Simulation summary

At the r2SCAN+U+rVV10 level, Rb3K3CrBr8 (C2/m, #12) shows an electron occupation of the 4p subshell per rubidium atom of 6.0, a Rb 4p-band center vs. VBM (occupied states) of -10.66 eV, an electron occupation of the 3p subshell per potassium atom of 6.0, a K 3p-band center vs. VBM (occupied states) of -13.32 eV, an electron occupation of the 3d subshell per chromium atom of 4.6 and a Cr 3d-band center vs. VBM (occupied states) of -1.75 eV.
At the r2SCAN meta-GGA level, Hf2Be17 (P63/mmc, #194) shows an average QTAIM atomic volume of Hf of 14.1 Å3 and an average QTAIM atomic volume of Be of 4.8 Å3.
According to r2SCAN+rVV10, Sn2SiSe4 (P21/c, #14) has a conduction-band effective mass 25° off the bc-plane normal of 0.26 m₀, a b-axis electron effective mass of 0.50 m₀ and an electron effective mass at 2° from [10−1] of 2.6 m₀.
At the r2SCAN meta-GGA level, Zr2S3 (R-3, #148) shows a mean Bader effective charge QB of Zr of 1.91 e and a mean Bader effective charge QB of S of -1.27 e.
According to r2SCAN+rVV10, CrSnSe3 (R-3, #148) has a TC of 151 K, a mean-field ordering temperature of 235 K, a ΘCW of 235 K, a magnon bandwidth of 78 meV, a quadratic spin-wave dispersion coefficient of 134 meV Å² and an exchange stiffness of 1.4 pJ/m.
According to r2SCAN meta-GGA, LaPt2Au4 (I4/mmm, #139) has an electron occupation of the 5d subshell per lanthanum atom of 2.2, a band center ε_5d − EF of occupied La states of -3.78 eV, an electron occupation of the 4f subshell per lanthanum atom of 0.2, a band center ε_4f − EF of occupied La states of -3.23 eV, an electron occupation of the 5d subshell per platinum atom of 9.1 and a band center ε_5d − EF of occupied Pt states of -2.76 eV.
According to r2SCAN meta-GGA, NaCO2Br (C2/m, #12) has a calculated energy band gap of 4.67 eV.
At the r2SCAN meta-GGA level, Ti4CSb2N (P-3m1) shows a shear modulus of elasticity of 62.7 GPa, a Young's modulus of elasticity of 165 GPa, a Poisson's ratio σ of 0.32, a volumetric mass density of 6.51 g cm⁻³, a bulk modulus of 153 GPa and an elastic anisotropy index Aᵁ of 1.4.
According to r2SCAN meta-GGA, V4Cr2C3S3 (C2/c, #15) has a volume of 11.5 Å^3/atom.
According to r2SCAN+rVV10 shifted to the HSE06 gap, Li3GdAt6 (C2, #5) has an energy at which direct absorption first reaches 1 per micrometre of 3.52 eV, a calculated absorption edge offset above Eg of 0.23 eV, an energy at which direct absorption first reaches 10 per micrometre of 4.36 eV, a linear absorption coefficient (direct transitions, 589 nm) of 0.00 per μm and an ideal solar cell efficiency η (thickness L = 0.5 μm, direct absorption) of 1.1 %.
According to r2SCAN+rVV10, Co2IrNb4Se12 (C2/m) has a formation enthalpy of -0.76 eV atom⁻¹.
At the r2SCAN+rVV10 level, Cu(IO3)2 (copper(II) iodate) (P21/m, #11) shows a formation enthalpy of -0.46 eV atom⁻¹. Experimentally, Cu(IO3)2 (phase not stated) has a formation enthalpy of -388 kJ/mol (298.15 K).
According to r2SCAN meta-GGA, CuAl (P-6m2, #187) has an ε″ (interband, 3 eV) of 16 and an ε″ (interband, 5 eV) of 7.9.
At the r2SCAN+rVV10 shifted to the HSE06 gap level, C13H10Br2N2O (P21212, #18) shows a long-wavelength refractive index of 1.82, a high-frequency dielectric constant ε∞ of 3.33, a real refractive index (589 nm) of 1.88, a zero-frequency electronic birefringence Δn(0) of 0.273, a Δn at 589 nm of 0.307 and a constringence of 22.
According to r2SCAN meta-GGA, Ca3Ag7Al2 (R-3m) has a Fermi-level DOS projected onto Ca 3d orbitals (per eV per Ca atom) of 0.45, a Fermi-level DOS projected onto Ag 4d orbitals (per eV per Ag atom) of 0.045 and a Fermi-level DOS projected onto Al 3p orbitals (per eV per Al atom) of 0.46.
At the r2SCAN meta-GGA level, ScFe2In (Pmma, #51) shows an electron occupation of the 5p subshell per indium atom of 2.6 and a band center ε_5p − EF of occupied In states of -2.88 eV.
At the r2SCAN meta-GGA level, YPd15Sn4 (P4/mmm, #123) shows a ρλ along the worst axis of 98.0 ×10⁻¹⁶ Ω m².
According to r2SCAN+rVV10, C15H15IN2O4 (Cc, #9) has an electron DOS effective mass of 13 m₀, a Nc at room temperature of 1.2e+21 cm⁻³, an energy separation to the next conduction band of 0.00 eV, a hole effective mass of 11 m₀, a DOS effective mass m*_DOS (holes) of 11 m₀ and an effective density of states for holes at room temperature of 9.5e+20 cm⁻³.
At the r2SCAN meta-GGA level, ZnIn5Ga (C2/c) shows a mean Bader effective charge QB of Zn of -0.06 e, a mean Bader effective charge QB of In of 0.04 e and a mean Bader effective charge QB of Ga of -0.14 e.
According to r2SCAN meta-GGA, Pd3Bi (Pmma) has a volume of 17.3 Å^3/atom.
According to r2SCAN meta-GGA, LaNi2GeP (P4/nmm, #129) (remark: metallic, and in good metals electrons carry most of the heat) has a Pugh's ratio B/G of 1.89, a P-wave velocity VP of 5.55 km s⁻¹, a vt of 3.09 km s⁻¹, an average elastic wave velocity vm of 3.44 km s⁻¹, a Debye temperature θD of 406 K and a theoretical minimum κL of 1.0 W/(m·K). In the lab, LaNi2GeP (alloy, I4/mmm) shows a Debye temperature of 369 K (calorimetric, T^3 term of heat capacity).
According to r2SCAN meta-GGA, Ba3IrIn3 (C2/m, #12) has a formation enthalpy of -0.48 eV atom⁻¹.
According to r2SCAN+rVV10, RbI2Br (Pnma) has a volume of 39.1 Å^3/atom.
According to r2SCAN+rVV10, K3NaTl2Br6 (C2/m) has an effective mass of electrons of 0.58 m₀.
At the r2SCAN meta-GGA level, In7Ga2Sn2 (C2/m, #12) shows an unscreened Drude plasma frequency ħω_p of 7.54 eV, a minimum unscreened plasma energy over polarizations of 6.57 eV, a lowest bulk plasmon energy of 11.78 eV, a plasmonic quality factor −ε1/ε2 at 633 nm of 2.1, a solar-weighted absorptance of an optically thick sample of 12 % and a T_lum (film thickness 10 nm) of 13 %.
According to r2SCAN shifted to the HSE06 gap, cassiterite (tin dioxide) has a refractive index perpendicular to the c axis at 589 nm of 1.95 and a RI at 589 nm (along c) of 2.02. In experiments on it, the refractive index is 1.997 (cassiterite, single crystal, at 589 nm, in the basal plane, 298 K) and the refractive index is 2.093 (cassiterite, single crystal, at 589 nm, along c).
At the r2SCAN meta-GGA level, La14MgSn (P4/mmm, #123) shows a shortest La–Sn bond length of 3.62 Å, a nearest-neighbour La–La distance of 3.64 Å and a shortest La–Mg bond length of 3.65 Å.
At the r2SCAN+SOC level, C10H16AgF6N4P (C2/c) shows a valence-band spin-splitting energy of 0.00 meV, an α (VB spin splitting) of 0.00 eV Å, a spin splitting ΔCB of 0.00 meV and a spin-splitting strength α in the conduction band of 0.00 eV Å.
According to r2SCAN meta-GGA, Ba2(HF)3(AsF6)(BF4)2F (P63/mmc) has a volumetric mass density of 3.29 g cm⁻³.
At the r2SCAN meta-GGA level, NdMn4Al8 (I4/mmm, #139) (remark: 4f moments left out) shows a d ln μ/d ln V of the magnetic moment μ of 1.33 and a bulk modulus of 92.1 GPa.
At the r2SCAN meta-GGA level, PdS (palladium sulfide) (P42/mmc, #131) shows a 450 nm reflectance of 44 %, a 550 nm reflectance of 49 %, a 633 nm reflectance of 46 % and a 650 nm reflectance of 46 %.
At the r2SCAN+U level, AcCoTcO6 (P312, #149) shows a volume of 13.2 Å^3/atom.